Task: estimate the PBEsol result for ZnCdSn2As3Sb (space group P1).
Answer: average volume per atom 28.0 A^3/atom

Q: What does r2SCAN give for tetragonal Mg7InSn2 (space group I4/mmm)?
A: The average volume per atom is 24.4 A^3/atom.

Q: What does PET-OMat-S (machine-learned potential) give for Mn2VS4 (space group C2/m)?
A: The average volume per atom is 15.3 A^3/atom.

Q: What does SevenNet-l3i5 (machine-learned potential) give for scheelite-type potassium pertechnetate (space group I4_1/a)?
A: The average volume per atom is 18.3 A^3/atom.
Experimentally, it has a volume of 16.99 Å³/atom (diffraction).

Q: What does PBEsol give for monoclinic MgHg4Se2S2Te (space group C2)?
A: The average volume per atom is 27.9 A^3/atom.

Task: estimate the r2SCAN result for tetragonal NaBeSb (space group P4/nmm).
Answer: average volume per atom 21.4 A^3/atom
As measured, NaBeSb (P63/mmc) has a volume of 23.10 Å³/atom (diffraction).

Task: estimate the PET-OMat-S (machine-learned potential) result for monoclinic Sn2Ge6S4TeSe3 (space group Cm).
Answer: average volume per atom 24.3 A^3/atom

Task: estimate the r2SCAN result for monoclinic Ba3ScAlBi4 (space group Cm).
Answer: average volume per atom 38.3 A^3/atom

Task: estimate the PET-OMAD-S (machine-learned potential) result for orthorhombic Ca3Mg5C16 (space group Fmmm).
Answer: average volume per atom 14.3 A^3/atom

Q: What does r2SCAN give for monoclinic FeRu3P4 (space group C2)?
A: The average volume per atom is 13.1 A^3/atom.

Q: What does MACE-MPA-0 (machine-learned potential) give for Cu3BiTe4 (space group Fmm2)?
A: The average volume per atom is 29.5 A^3/atom.

Task: estimate the LDA result for trigonal InGaPSb (space group P3m1).
Answer: average volume per atom 26.4 A^3/atom

Q: What does r²SCAN+D3(BJ) give for orthorhombic Sr8MgIn2 (space group Immm)?
A: The average volume per atom is 40.9 A^3/atom.

Task: estimate the PBEsol result for tetragonal Sc10Ag8SnSi (space group I4/mmm).
Answer: average volume per atom 19.4 A^3/atom

Q: What does PET-OMAD-S (machine-learned potential) give for Cu2Ga4P2Se3S (space group C2)?
A: The average volume per atom is 20.4 A^3/atom.

Q: What does r2SCAN give for tetragonal Ga2Sn2Bi (space group I4/mmm)?
A: The average volume per atom is 25.1 A^3/atom.

Q: What does SevenNet-0 (machine-learned potential) give for trigonal Hf2NbIr9 (space group P-3m1)?
A: The average volume per atom is 15.4 A^3/atom.

Task: estimate the PET-OMat-S (machine-learned potential) result for AgCu3 (space group R-3m).
Answer: average volume per atom 13.5 A^3/atom

Q: What does HSE06+D3 give for monoclinic WMoS3Te (space group Pm)?
A: The average volume per atom is 19.7 A^3/atom.

Task: estimate the r2SCAN result for orthorhombic Ni4Pd3Al (space group Fmmm).
Answer: average volume per atom 12.6 A^3/atom

Task: estimate the HSE06 result for orthorhombic RbNa5As2 (space group Immm).
Answer: average volume per atom 32.0 A^3/atom

Q: What does r2SCAN give for Ca2Co3O8 (space group C2/m)?
A: The average volume per atom is 11.1 A^3/atom.

Q: What does r²SCAN+rVV10 give for tetragonal Zr4MoGe3 (space group I4/mcm)?
A: The average volume per atom is 18.3 A^3/atom.

Task: estimate the PBEsol result for rhombohedral Li2YO6I (space group R-3).
Answer: average volume per atom 11.5 A^3/atom

Task: estimate the PET-OMat-S (machine-learned potential) result for trigonal Co2AgAl (space group P3m1).
Answer: average volume per atom 13.6 A^3/atom

Q: What does PBEsol give for hexagonal SrGaSi (space group P-6m2)?
A: The average volume per atom is 23.2 A^3/atom.

Task: estimate the r2SCAN result for trigonal Ta2W3Mo4 (space group P-3m1).
Answer: average volume per atom 16.1 A^3/atom

Task: estimate the r2SCAN result for Ta3Ru4Ga (space group C2/m).
Answer: average volume per atom 15.1 A^3/atom

Task: estimate the MACE-MPA-0+D3(BJ) (machine-learned potential) result for Be2HgZnTe2Se2 (space group Cm).
Answer: average volume per atom 23.6 A^3/atom

Q: What does rigid-ion Morse (force field) give for orthorhombic MgZn2O3 (space group Pmn2_1)?
A: The average volume per atom is 11.8 A^3/atom.

Task: estimate the r²SCAN+D3(BJ) result for orthorhombic BaCa3Ge2 (space group Pmc2_1).
Answer: average volume per atom 30.1 A^3/atom

Task: estimate the PBEsol result for triclinic Mg4In5Ga (space group P-1).
Answer: average volume per atom 22.3 A^3/atom